Calculated properties

MS-B86bl gives CaAg₅ [No. 191] a D(E) averaged from about 0.2 eV below to about 0.2 eV above E_F of 0.373 states/eV per atom. GW (G₀W₀@HSE06) predicts that AgCuZnSiSe₄ [No. 82] has a calculated bandgap of 2.03 eV. r2SCAN+D3(BJ)-ATM predicts that YScCu2Ga2 [P-3m1] has a calculated bandgap of 0.00 eV. SOGGA predicts that SiHF₃ [No. 36] has a calculated bandgap of 8.20 eV. MACE-MPA-0 (machine-learned potential) predicts that Cd₂ZnSeSTe [No. 5] has a heat of formation of -0.59 eV atom⁻¹. MACE-MPA-0 (machine-learned potential) gives Nb3Ti2Mo4 [P-3m1] (remark: without LO-TO splitting) a highest-frequency Γ mode without LO–TO splitting of 237 cm^-1. WC predicts that CaF2 [Fm-3m] has a mean atomic volume of 13.3 A^3/atom. When CaF2 (Fm-3m) is measured, the volume is 13.59 Å³/atom (diffraction). HSE06 predicts that GaBP₂ [No. 160] has a calculated bandgap of 1.18 eV. OFR2 gives Hf₂Zr₂CN₃ [No. 25] (remark: doubtful: it includes the strain energy of another functional's geometry) a heat of formation of -1.80 eV atom⁻¹. mBEEF gives TiIrSi [No. 62] a mean atomic volume of 14.2 A^3/atom. GGA-PBEsol predicts that ordered Si₀.₂₅Ge₀.₇₅C [No. 215] has a polycrystalline longitudinal sound velocity of 8.758 km s⁻¹, a transverse elastic wave velocity in the polycrystal of 5.478 km s⁻¹ and a Debye temperature from elastic constants of 796.4 K. r²SCAN predicts that SnCuGe [No. 216] (remark: doubtful) has a D(E) averaged from about 0.2 eV below to about 0.2 eV above E_F of 0.486 states/eV per atom and a mean Fermi velocity ⟨v_F⟩ of 10.15 10⁵ m/s. rev-vdW-DF2 gives Ti₃WCN [No. 44] a D(E) averaged from about 0.2 eV below to about 0.2 eV above E_F of 0.449 states/eV per atom. OFR2 gives RuCuGaAl [No. 216] (fixed RuPdGaAl cell) a D(E) averaged from about 0.2 eV below to about 0.2 eV above E_F of 0.451 states/eV per atom and a mean Fermi velocity ⟨v_F⟩ of 6.334 10⁵ m/s. rev-vdW-DF2 predicts that B1 InN has a calculated bandgap of 0.00 eV. In the lab, InN (wurtzite, P63mc) shows a band gap of 0.7 eV (298 K, approximate). r²SCAN gives CaS₂ [No. 140] a conduction-band effective mass of 0.58 mₑ. GGA-PBEsol gives Li₂InGaO₄ [No. 82] a lowest zone-center optical phonon frequency (negative if imaginary) of 152.3 cm^-1, an ε_∞ (isotropic average) of 3.733, a long-wavelength index of refraction (isotropic average) of 1.932 and an extraordinary minus ordinary refractive index of 0.055. r2SCAN+D3(BJ) gives Sc₃Ru₂Ga [No. 123] a mean atomic volume of 16.8 A^3/atom. EAM (force field) predicts that Ti8Ni2AgPd [I4/mmm] has a mean atomic volume of 16.4 A^3/atom. GGA-PBEsol predicts that TiV₂Ir [No. 131] has a D(E) averaged from about 0.2 eV below to about 0.2 eV above E_F of 0.815 states/eV per atom, a G_H of 104.0 GPa, an aggregate Young's modulus Y (VRH) of 271.5 GPa, a stiffness matrix element C11 of 418.6 GPa, a stiffness matrix element C12 of 153.6 GPa and a stiffness matrix element C13 of 142.7 GPa. r²SCAN gives ZnSiN₂ [No. 166] (uniaxial strain ε = -0.5% along [11-20]) a c-axis length of 14.92 Å, a D_calc of 5.906 g/cm^3, a nearest-neighbor distance averaged over all atoms of 1.980 Å, a shortest Si–neighbor distance in the first coordination shell of 1.909 Å, a distance from Si to its farthest first-shell neighbor of 1.920 Å and an average transverse strain of 0.103 %. r²SCAN predicts that Hf₄AlC₂As [No. 187] has a resistivity ρ at 300 K of 28.4 μΩ cm. GGA-PBEsol gives VAs₄ [No. 15] a D_calc of 6.193 g/cm^3, a nearest-neighbor distance averaged over all atoms of 2.428 Å, a cell length a of 5.632 Å, a unit cell dimension b of 11.59 Å, a c-axis length of 6.129 Å and a cell angle beta (conventional cell) of 109.9 °. MACE-MPA-0+D3(BJ) (machine-learned potential) predicts that Hg6Se5S [C2] has a bulk modulus of 30 GPa.